DFT results

At the DFT-PBEsol level, cubic CoHfSi (space group F-43m) shows a bulk modulus B_0 of 166 GPa. According to DFT-PBEsol, monoclinic AlGa2InO6 (space group Cm) has a heat of formation of -2.1 eV per atom. At the PBE+U level, orthorhombic Y2GdGe4 (space group Cmcm) shows a maximum site-projected spin moment of 6.930 μ_B. At the DFT-PBEsol level, InVO4 (space group I41/a) (-0.75% uniaxial strain along [110]) shows an atomic volume of 11 Å³ per atom. Experiment gives unstrained InVO4 (Cmcm) a volume of 13.53 Å³/atom (diffraction). According to DFT-r2SCAN, Fe2PbSb3O8 (space group Ama2) has a maximum site-projected spin moment of 4.010 μ_B. According to DFT-PBE, hexagonal Ge3C (space group P-6m2) has a heat of formation of 0.6 eV per atom. According to DFT-r2SCAN, tetragonal Ga2NAs (space group P-4m2) has an atomic volume of 17 Å³ per atom. At the PBE+D3(BJ) level, InGa3TeSe3 (space group P3m1) (+3.6% shear strain between [1-100] and [11-20]) shows a computed E_g of 0.2 eV. According to EAM (force field), monoclinic CuNi2Co (space group P2/m) has a lowest zone-center optical phonon frequency (negative if imaginary) of 132.3 cm-1. At the WC level, orthorhombic Sn2Au2CuAg3 (space group Amm2) shows a mean density of states in a window of roughly ±0.2 eV centred on E_F of 0.267 states/eV per atom. At the BLYP level, bcc Al (at 2 GPa) shows an atomic volume of 18 Å³ per atom. As measured, Al (Fm-3m) at ambient pressure has a volume of 16.41 Å³/atom (diffraction). According to DFT-PBEsol, TlGaF4 (space group I-4m2) has a computed E_g of 3.7 eV. According to DFT-HSE06, InGa5N6 (space group P3m1) has a computed E_g of 2.1 eV. According to PET-OMat-S (machine-learned potential), CeOTe (space group P3m1) (-1.6% biaxial strain in the (11-20) plane) has an E_strain of 1.771 meV atom⁻¹ and an avg. in-plane stress (+ = tension) of -0.707 GPa. At the r2SCAN+D3(BJ)-ATM level, trigonal Nb4CN3 (space group P3m1) (P3m1 order with 25% unlike pairs) shows a heat of formation of -1.0 eV per atom. At the DFT-PBEsol level, orthorhombic SiO2 (space group Pbca) shows a computed E_g (direct) of 5.683 eV. As measured, SiO2 (P42/mnm) has an optical gap of 8.75 eV (single crystal, 290 K, optical absorption threshold).